DFT results

SevenNet-l3i5 (machine-learned potential) run on WC-type MoP, +1.2% isotropic strain within the (0001) plane (remark: without LO-TO splitting) finished: highest zone-center phonon frequency = 367 cm-1; vs measured: unstrained MoP (P-6m2): highest zone-centre phonon 409 cm⁻¹ (single crystal, Raman at room temperature)
MEAM (force field) run on dhcp Pd, +3% isotropic strain within the (0001) plane finished: energy relative to the unstrained cell = 20.39 meV/atom, mean in-plane stress, positive in tension = 6.701 GPa
GGA-PBEsol run on orthorhombic HfZrN2 (Amm2) finished: density of states within about 0.4 eV of the Fermi level = 0.251 states/eV per atom
LDA run on tetragonal Mn2CoPt (P4/mmm), using the Mn2CoNi cell parameters finished: net magnetic moment = 1.7 μB/atom
LDA run on rhombohedral Pb2NCl (R-3m) (remark: without LO-TO splitting) finished: highest zone-center phonon frequency = 358 cm-1
PET-OMAD-S+D3(BJ) (machine-learned potential) run on hexagonal WMoS2Se2 (P-6m2) finished: shear modulus (Hill average) = 50.99 GPa, Young's modulus (Hill average) = 125.8 GPa, elastic constant C11 = 226.1 GPa, elastic constant C12 = 62.70 GPa, elastic constant C13 = 23.47 GPa, elastic constant C33 = 102.6 GPa
GGA-PBE run on trigonal In2BAs3 (P3m1) finished: density of states within about 0.2 eV of the Fermi level = 0.060 states/eV per atom
GGA-PBEsol run on cubic WO3, uniaxial [001] strain of -3% finished: density = 7.156 g/cm³, mean distance to the nearest neighbour = 1.877 Å, shortest distance from W to its first shell of neighbours = 1.847 Å, longest distance from W to its first shell of neighbours = 1.908 Å, mean transverse strain = 0.211 %; vs measured: unstrained WO3 (P21/c): density 7.16 g/cm³ (specific gravity)
GGA-PBEsol run on trigonal Zr2GeSiO8 (P3m1) finished: density = 2.397 g/cm³, mean distance to the nearest neighbour = 1.763 Å, lattice constant a = 5.666 Å, lattice constant c = 10.25 Å, mean distance from the Zr site to its 4 nearest neighbours = 1.922 Å
SevenNet-0 (machine-learned potential) run on WCrO6, sheet (remark: without LO-TO splitting) finished: highest zone-center phonon frequency = 1031 cm-1
PET-MAD-S 1.6 (machine-learned potential) run on hexagonal HfTiN2 (P-6m2) finished: lowest optical phonon at the zone centre (negative if imaginary) = 196.7 cm⁻¹
HSE06@PBE run on PbSe2O5 (P21/c), -1.5% uniaxial strain along [010] finished: computed band gap = 4.5 eV
PBE0@PBE run on SiO2 (P6222), -1% uniaxial strain along [11-20] finished: computed smallest direct gap = 8.315 eV; vs measured: unstrained SiO2 (P42/mnm): optical gap 8.75 eV (single crystal, 290 K, optical absorption threshold)
GGA-PBEsol run on Sr2ZrSnO6 (P4/mmm) finished: volume = 14 Å³/atom
r²SCAN run on monoclinic W3NbO8 (P2/m) finished: formation energy = -2.2 eV/atom
LDA run on monoclinic InAl3Sb4 (Pm), P = 0.5 GPa (remark: doubtful) finished: mean electron effective mass = 0.15 m_e
rev-vdW-DF2 run on trigonal GeSb4Te7, uniaxial [0001] strain of -0.5% finished: volume = 32 Å³/atom
LAK run on tetragonal La2ScAlO6 (P4/mcc) (remark: doubtful: it includes the strain energy of another functional's geometry) finished: formation energy = -3.7 eV/atom
WC run on monoclinic Sb5AlP6 (Pm) finished: density of states within about 0.4 eV of the Fermi level = 0.201 states/eV per atom
r²SCAN run on hexagonal CuS finished: density of states within about 0.4 eV of the Fermi level = 0.309 states/eV per atom
LDA run on tetragonal Al2AsSb (P-4m2) finished: hole mass (harmonic mean over directions) = 0.191 m_e, shear modulus (Hill average) = 34.38 GPa, Young's modulus (Hill average) = 87.55 GPa, elastic constant C11 = 117.4 GPa, elastic constant C12 = 27.37 GPa
GGA-PBE run on trigonal IrCo2 (P3m1) finished: volume = 12 Å³/atom
GGA-PBE run on trigonal PbSi2C3 (P3m1) finished: formation energy = 0.6 eV/atom
PET-OMat-S (machine-learned potential) run on Hf3CN2 (Immm) finished: shear modulus (Hill average) = 158.4 GPa, Young's modulus (Hill average) = 391.8 GPa